Task: estimate the SevenNet-0 (machine-learned potential) result for CdIn4P4Se in R3m.
Answer: VRH shear modulus G 24.26 GPa, modulus of elasticity (Hill average) 63.27 GPa, C11 90.74 GPa, C12 36.06 GPa, C13 33.89 GPa and C33 94.77 GPa

Q: What does r2SCAN give for Sc3ZrCu2 in P4/mmm (+2.4% (001) biaxial strain)?
A: The unit cell dimension a is 3.303 Å, the cell parameter along the c axis is 10.84 Å, the theoretical density is 4.958 g/cm^3, the mean nearest-neighbour (NN) spacing is 2.896 Å, the minimum distance from Cu to its nearest neighbors is 2.828 Å and the longest Cu–neighbour distance in the first coordination sphere is 2.834 Å.

Task: estimate the PBEsol result for YLa in P-6m2.
Answer: B0 34 GPa

Task: estimate the HISS result for TlSbF4 in C2 (-1% (001) biaxial strain) (remark: without LO-TO splitting).
Answer: highest Γ-point phonon frequency 546 cm⁻¹

Task: estimate the PBEsol result for Cs2HgTe2 in I4/mmm.
Answer: reciprocal of the direction-averaged inverse hole effective mass 0.866 m_0 and median energy of optical transitions 4.364 eV

Task: estimate the AM05 result for Ca3FeCu2O6 in C2/m.
Answer: magnetization M 0.3 μ_B/atom

Q: What does r2SCAN give for Na2HgSnSe4 in I-4?
A: The static dielectric constant κ is 11.

Q: What does r2SCAN give for Lu2InBiO6 in R3?
A: The calculated Eg^dir is 2.965 eV.

Task: estimate the PET-OMat-S (machine-learned potential) result for Mg2Au4Se3S5 in P1.
Answer: B0 53 GPa

Task: estimate the r2SCAN result for Mo4Ag in I4/m.
Answer: atomic volume 16 Å^3/atom

Task: estimate the HSE06 result for Ta2W3Ru4 in P-3m1 (remark: doubtful).
Answer: N(E) within ~0.2 eV of EF 0.691 states/eV per atom

Task: estimate the rVV10 result for Hf2N2AtBr in C2/c.
Answer: formation energy from the elements -1.6 eV atom⁻¹

Task: estimate the HISS result for Mg2Hg2S3Se in R3m (-1% (11-20) biaxial strain).
Answer: calculated Eg^dir 1.494 eV, E_strained − E_unstrained 1.432 meV/atom and average of the two in-plane principal stresses (tension taken as positive) -0.923 GPa

Q: What does rVV10 give for RhScBr6 in C2?
A: The lowest optical-branch frequency at the BZ center (negative for an imaginary mode) is 61.55 cm⁻¹.

Task: estimate the AM05 result for Zr2TiPdSi4 in Pm.
Answer: N(E) within ~0.2 eV of EF 0.557 states/eV per atom

Q: What does AM05 give for PtNi2Al in I-4m2?
A: The formation energy from the elements is -0.5 eV atom⁻¹.

Q: What does mTASK give for Ba4Zr3O10 in I4/mmm (remark: doubtful)?
A: The reciprocal of the direction-averaged inverse hole effective mass is 1.577 m_0.

Task: estimate the MACE-MPA-0 (machine-learned potential) result for dhcp palladium (uniaxially strained by -1.6% along [11-20]).
Answer: atomic volume 15 Å^3/atom
When unstrained Pd (Fm-3m) is measured, the volume is 14.75 Å³/atom (diffraction).

Task: estimate the PBEsol+DMFT result for Rh3Si in P4/mmm.
Answer: largest screened d-shell local moment in the paramagnetic phase 0.346 μB, largest instantaneous d-shell magnetic moment 1.312 μB and QP mass enhancement 1.311

Task: estimate the r2SCAN result for Ca3Cd2As4 in C2/m.
Answer: atomic volume 24 Å^3/atom

Q: What does HISS give for SbRh3 in Pm-3m (+2.4% (001) biaxial strain)?
A: The lowest optical-branch frequency at the BZ center (negative for an imaginary mode) is 111.8 cm⁻¹.

Task: estimate the vdW-DF3-opt2 result for cesium hexafluoroiodate(V) (CsIF6) in R-3.
Answer: atomic volume 18 Å^3/atom

Q: What does r²SCAN+SOC give for BeCu2GeTe4 in I-42m?
A: The formation energy from the elements is -0.2 eV atom⁻¹.

Task: estimate the r2SCAN result for CuHg2GaTeSe2S in P1.
Answer: maximum zone-centre phonon frequency ω_max of the modelled cell 290.8 cm⁻¹ and ΔE_mix vs. Cm CuHg2GaTe3S and Cm CuHg2GaSe3S 8.494 meV/atom